4H-zinc monoselenide, (0001)-plane biaxial strain: +2.4% by SevenNet-0 (machine-learned potential) → cell volume per atom 24 A^3/atom; vs experimental value: unstrained ZnSe (F-43m): volume 22.76 Å³/atom (diffraction)
Sc2V2PtCu [P4/mmm], at 4 GPa by optB88-vdW → density of electronic states g(E) within roughly 0.2 eV on either side of the Fermi level 0.926 states/eV per atom